Crystal & Symmetry & Theory & K_0 [GPa] & observed \\
\hline
CrO₂ & Pa3̄ & r²SCAN & 261 & CrO2 (P42/mnm): bulk modulus = 235 GPa (powder, high-pressure X-ray diffraction) \\
Ta₁₆Al₇FeO₄₈ & Cmmm & r²SCAN & 250 & - \\
CoO2 & Fd-3m & r²SCAN & 114 & - \\
CrB-type CoZr & - & r²SCAN & 128 & CoZr (Pm-3m): bulk modulus = 140 GPa (polycrystal, 296 K, ultrasonic) \\